r²SCAN run on Cu2ScAlSe4 [I-42m], +0.5% biaxial strain in the (001) plane finished: ε⊥ (normal to the (001) plane) = -0.720 %
GGA-PBEsol run on InS [Pnnm], -2.4% biaxial strain in the (100) plane finished: E(ε) − E(0) = 5.159 meV/atom, direction-averaged in-plane stress σip (positive for tension) = -1.474 GPa
GGA-PBEsol run on Sr3Se2Te [P-3m1] (remark: without LO-TO splitting) finished: highest optical phonon frequency at Γ = 175 cm^-1
Stillinger-Weber (force field) run on Zn3SSe2 [I-4m2] finished: V/N = 21.9 Å^3/atom
r²SCAN run on YAu [Cmcm] finished: calculated E_gap = 0.00 eV
PET-MAD-S 1.6 (machine-learned potential) run on Ti5Cu [Cmmm] finished: G_VRH = 33.03 GPa, Young's modulus (Voigt–Reuss–Hill average) = 88.98 GPa, Voigt-Reuss-Hill Poisson ratio ν_VRH = 0.347, polycrystalline longitudinal elastic wave velocity vl = 5.203 km s⁻¹, transverse elastic wave velocity in the polycrystal = 2.519 km s⁻¹, Debye temperature from elastic constants = 333.8 K
LDA run on ZnGa2HfN4 [I-42m] finished: calculated E_gap = 2.20 eV
LDA run on Bi2Pd [Fm-3m] finished: V/N = 24.9 Å^3/atom [measured: Bi2Pd (I4/mmm): volume 24.46 Å³/atom (diffraction)]
r2SCAN+D3(BJ) run on 1T-HfSe2 [P-3m1], -0.5% uniaxial strain along [0001] finished: E(ε) − E(0) = 0.103 meV/atom, uniaxial normal stress (compression negative) = -0.190 GPa
HSE run on RbBC [P63/mmc] finished: heat of formation = 0.48 eV/atom
SevenNet-l3i5 (machine-learned potential) run on Sn2CSi [P-6m2] finished: heat of formation = 0.65 eV/atom
revTPSS run on SnGe5 [P3m1] finished: calculated E_gap = 0.00 eV
LDA run on Li3Au4Zn [P4/mmm] finished: electronic density of states near the Fermi level (within about 0.2 eV) = 0.267 states/eV per atom
MACE-MPA-0 (machine-learned potential) run on Y2CoPtB [P4/mmm] finished: stiffness matrix element C44 = 14.28 GPa, Voigt-Reuss-Hill Poisson ratio ν_VRH = 0.342, polycrystalline longitudinal elastic wave velocity vl = 4.358 km s⁻¹, transverse elastic wave velocity in the polycrystal = 2.134 km s⁻¹, Debye temperature from elastic constants = 269.5 K
GGA-PBEsol run on SrTiO3 [P21/m], +3% uniaxial strain along [001] finished: V/N = 16.3 Å^3/atom [measured: unstrained SrTiO3 (Pm-3m): volume 11.91 Å³/atom (diffraction)]
r²SCAN run on Sb4GaNAs4 [I-4], on the lattice of In4GaNAs4 (remark: without LO-TO splitting) finished: highest optical phonon frequency at Γ = 356 cm^-1